formula & symmetry & functional & remark & result & observed \\
\hline
BaCu$_{2}$O$_{3}$ & Pmma & r2SCAN+rVV10 & - & energy of formation -1.52 eV per atom & - \\
Cs$_{2}$NaInH$_{6}$ & P-3m1 & G0W0 with the Bethe-Salpeter equation (from r2SCAN) & estimated for the indirect exciton, with the direct one at 3.41 eV & theoretical optical gap by G0W0 and the Bethe-Salpeter equation 3.15 eV & - \\
Fe$_{2}$AlO$_{4}$ spinel & Fd-3m & r2SCAN meta-GGA & - & volume 10.1 Å³ per atom & - \\
MnI2·2H2O & Pmmm & r2SCAN+rVV10 & - & density 2.85 g/cm³; energy above competing phases 152 meV/atom; cohesive energy 3.22 eV/atom & - \\
Ba$_{2}$SrNb$_{2}$O$_{8}$ & P2$_{1}$/m & r2SCAN meta-GGA & - & energy of formation -3.15 eV per atom & - \\
ZnCoO$_{2}$ & P3m1 & HSE06 hybrid DFT & - & theoretical band gap 2.07 eV & - \\
Ca$_{2}$La$_{2}$Cu$_{4}$O$_{9}$ & C2/m & r2SCAN+rVV10 & - & energy of formation -2.24 eV per atom & - \\
AgInTe2 & P4/mmm & r2SCAN meta-GGA & - & energy of formation -0.23 eV per atom & AgInTe2 (I-42d): formation enthalpy -115 kJ/mol (at 298 K, by electromotive force measurements) \\
K$_{2}$SnSe$_{3}$ & P-1 & r2SCAN+rVV10 & - & energy of formation -1.04 eV per atom & - \\
KCu$_{3}$Cl$_{4}$ & I-42m & r2SCAN+rVV10 & - & volume 20.6 Å³ per atom & - \\
PBr2Cl & P-1 & r2SCAN+D4 & - & volume 32.2 Å³ per atom & - \\
ThMoB$_{4}$ & Cmmm & DFT (PBEsol) & - & volume 11.1 Å³ per atom & volume 11.35 Å³/atom (diffraction) \\